| formula | space group | system | lab value | method | remark | theoretical bandgap [eV] |
|---|---|---|---|---|---|---|
| NaSbSSe | R3m, no. 160 | - | - | HSE06@PBE | - | 1.39 |
| MgCd₂HgSe₄ | Pmm2, no. 25 | - | - | DFT-LDA | - | 0.52 |
| yttrium monoaluminate | R-3c, no. 167 | (11-20) face, thickness t = 8.0 Å | - | HSE06@PBE | - | 5.49 |
| HgZnTe₂ | R3m, no. 160 | (11-20) face, thickness t = 4.4 Å | - | HSE06 hybrid DFT | - | 2.48 |
| γ-gallium(II) selenide | R3m, no. 160 | 2D sheet, layer count 2 | GaSe (R3m): band gap = 2.3 eV (film, doped, 3 layers, 77 K, Scanning tunnelling spectroscopy) | r2SCAN+D4 | - | 2.07 |
| SnSi₂O₆ | C2, no. 5 | - | - | DFT (PBEsol) | - | 3.46 |
| W₄S₅Se₃ | Cm, no. 8 | 2D sheet, 1L | - | PBE+D3(BJ) | - | 1.81 |
| RbO | Immm | - | - | HSE06@PBE | - | 3.57 |
| CsKBr₂ | R-3m, no. 166 | - | - | PBE+D3(BJ) | - | 4.31 |
| β-InSe | P63/mmc | sheet, 2 layers | bulk InSe (P63/mmc): band gap = 1.34 eV (12 K, photoluminescence) | HSEsol | - | 1.77 |
| chromium trifluoride | R-3c, no. 167 | (10-10) face, thickness t = 4.3 Å | - | r2SCAN meta-GGA | - | 2.28 |
| SnSSe | C2/m, no. 12 | - | SnSSe (alloy, P-3m1): band gap = 1.59 eV (nanostructure, diffuse reflectance) | HSE06 hybrid DFT | - | 1.40 |
| Na₂Cd₃SeS₃ | R3m, no. 160 | - | - | HSE06@PBE | - | 2.12 |
| CdHgBeTe3 | P3m1 | - | - | DFT (PBE) | - | 0.34 |
| CsAgO | I4/mmm | - | - | DFT (PBEsol) | - | 1.43 |
| GeSi₃ | P2/m, no. 10 | (1 0 0) face, 6.4 Å layer with hydrogen surface passivation | - | HSE06@PBE | - | 1.99 |
| MoCoSi | F-43m, no. 216 | (1 1 0) face, thickness t = 3.9 Å | - | RPBE | - | 0.00 |
| zincblende cadmium(II) selenide | - | (1 1 0) face, thickness t = 6.5 Å | bulk CdSe (zincblende, F-43m): band gap = 1.7 eV (300 K) | DFT (PBEsol) | - | 1.46 |
| zincblende magnesium selenide | - | (1 1 0) face, thickness t = 6.3 Å | bulk MgSe (zinc blende, F-43m): band gap = 4.05 eV (300 K) | HSE06@PBE | - | 3.51 |
| brannerite cadmium metavanadate | - | - | - | HSEsol | - | 3.49 |
| HfTiSi2 | P21/m | - | - | optB88-vdW | - | 0.00 |
| rutile-type tungsten(IV) oxide | - | (1 0 0) face, thickness t = 12.3 Å | - | DFT-LDA | - | 0.00 |
| WCoAl | P3₁12, no. 151 | (0001) face, thickness t = 8.5 Å | - | DFT-LDA | - | 0.00 |
| C | Fd-3m | (110) surface, 8.8 Å film, hydrogen-capped | bulk C (diamond, Fd-3m): band gap = 5.45 eV (298 K) | RPBE | doubtful | 3.32 |